Fe (iron) (P6/mmm) by r²SCAN (remark: doubtful: it relaxed to a cell whose proportions differ from the given one's by over 8%) => atomic volume 12.5 Å^3/atom [measured: Fe (Im-3m): volume = 11.76 Å³/atom (298 K, diffraction)]